Computed values

1. c-boron nitride, (001) plane strained biaxially by -2%: GFN1-xTB (tight binding) strain-induced change in total energy 12.91 meV/atom, average in-plane stress (tensile positive) -18.08 GPa
2. Sn₆SiO₈ [P6₃mc, no. 186], -1% [0001] uniaxial strain: PET-OMat-S (machine-learned potential) atomic volume 18.9 Å³/atom; vs observed: unstrained Sn6SiO8 (P63mc): volume = 18.77 Å³/atom (diffraction)
3. silver cobalt oxide [R3̄m, no. 166], +1.5% [0001] uniaxial strain: CHGNet 0.3.0+D3(BJ) (machine-learned potential) (remark: without LO-TO splitting) maximum zone-center phonon frequency (no LO-TO splitting) 480 cm⁻¹
4. Bi₂Cd₃S₂Cl₈ [C2/m, no. 12]: DFT-LDA (remark: without LO-TO splitting) maximum zone-center phonon frequency (no LO-TO splitting) 359 cm⁻¹
5. Tl₃SbS₃ [R3m, no. 160], +1.5% [112̄0] uniaxial strain: r2SCAN meta-GGA lowest zone-center optical phonon frequency (negative if imaginary) 29.28 cm⁻¹, average high-frequency dielectric constant 8.207, long-wavelength index of refraction (isotropic average) 2.865
6. VLaLiAs₂ [Pmmm, no. 47], ferromagnetically ordered: WC net magnetization 0.41 μB/atom
7. NaSbTe2 [P3m1]: PET-OMat-S (machine-learned potential) modulus of rigidity (Hill average) 6.51 GPa, E_Hill 17.20 GPa, elastic constant C11 40.77 GPa, elastic constant C12 25.51 GPa, elastic constant C13 6.39 GPa, elastic constant C33 14.92 GPa
8. Hf₂PbCaO₆ [P4/mmm, no. 123]: MACE-MPA-0 (machine-learned potential) atomic volume 14.1 Å³/atom
9. CuK₃Cs₂O₂Te [P4̄m2, no. 115]: DFT (PBEsol) electron effective mass 0.47 m₀
10. SrLaGaO4 [I4mm], +0.5% biaxial strain in the (110) plane: PET-OMat-S (machine-learned potential) atomic volume 13.8 Å³/atom
11. tetradymite-type Sb₂SeTe₂: PBE+D3(BJ) enthalpy of formation -0.20 eV per atom
12. NbTaN₂ [P6̄m2, no. 187], 25% unlike-species pairs, P6̄m2 ordering: PET-MAD-S 1.6 (machine-learned potential) modulus of rigidity (Hill average) 182.8 GPa, E_Hill 443.8 GPa, highest Gamma-point phonon wavenumber of the calculated cell 665.0 cm⁻¹, E − E(P3̄m1 order, 25% unlike pairs) 0.059 meV/atom, Poisson's ratio (Voigt–Reuss–Hill average) 0.214, longitudinal sound velocity vl (polycrystalline) 6.534 km s⁻¹
13. NiCoZnO₄ [Imma, no. 74]: PET-OMat-S (machine-learned potential) atomic volume 10.1 Å³/atom
14. molybdenum phosphide [P6₃/mmc, no. 194], initial space group P63/mmc: DFT (PBEsol) length of lattice vector a 3.202 Å, c lattice constant 12.73 Å, density ρ 7.455 g/cm3, mean nearest-neighbour (NN) spacing 2.436 Å, minimum pair distance r_min around Mo sites 2.432 Å; vs observed: MoP (P-6m2): density = 7.271 g/cm³ (X-ray)
15. PbZrBa₂O₆ [Fm3̄m, no. 225], (111) plane strained biaxially by +1%: DFT (PBEsol) length of lattice vector a 8.483 Å, density ρ 7.280 g/cm3, mean nearest-neighbour (NN) spacing 2.267 Å, d_min(Ba–first shell) 2.977 Å, maximum first-shell Ba–neighbour separation r_max 3.017 Å, lattice strain Δd/d0 of the (111) planes -0.776 %
16. BiSbS₃, freestanding sheet, under an in-plane biaxial strain of +0.8%: DFT (PBE) (remark: doubtful) electron affinity 5.44 eV
17. CdSnO2 [P4/nmm], at 3 GPa: HSE06@PBE theoretical electronic band gap 1.51 eV
18. 6H-silicon carbide [P6₃mc, no. 186], (112̄0) plane strained biaxially by -2.4%: DFT (PBEsol) length of lattice vector a 3.032 Å, c lattice constant 14.74 Å, density ρ 3.348 g/cm3, mean nearest-neighbour (NN) spacing 1.854 Å, d_min(Si–first shell) 1.854 Å, maximum first-shell Si–neighbour separation r_max 1.872 Å; vs observed: unstrained SiC (6H, P63mc): a = 3.07 Å (300 K); unstrained SiC (α (6H), P63mc): density = 3.2 g/cm³
19. NbW3CN3 [Cm], +3% biaxial strain in the (001) plane: MACE-MPA-0 (machine-learned potential) atomic volume 10.6 Å³/atom
20. delta-niobium nitride: DFT (PBE) (remark: without LO-TO splitting) maximum zone-center phonon frequency (no LO-TO splitting) 372 cm⁻¹
21. Sb₂RuCoO₆ [P4mm, no. 99], at p = 2 GPa: r2SCAN meta-GGA density of states within about 0.2 eV of the Fermi energy 0.496 states/eV per atom, degree of spin polarisation around EF -54.54 %, largest single-site spin moment (m_max) 2.775 μB
22. GeSi₅ [C2/m, no. 12], -1.5% [010] uniaxial strain: DFT-LDA strain-induced change in total energy 2.404 meV/atom, uniaxial stress (tension positive) -2.563 GPa
23. cubic HfSnO₃: PBE+U electron effective mass 0.25 m₀
24. Sn₅Ge₃ [P4̄3m, no. 215], (001) plane strained biaxially by +2.4%: DFT-LDA theoretical electronic band gap 0.00 eV